In experiments on AgCl (Fm-3m), the volume is 21.33 Å³/atom (diffraction). With PBE+D3, we obtain for rock salt silver(I) chloride a volume of 21.1 Å3/atom.
Calculations on GeC4 [R3m] with PET-OMat-S (machine-learned potential) yield a volume of 8.2 Å3/atom.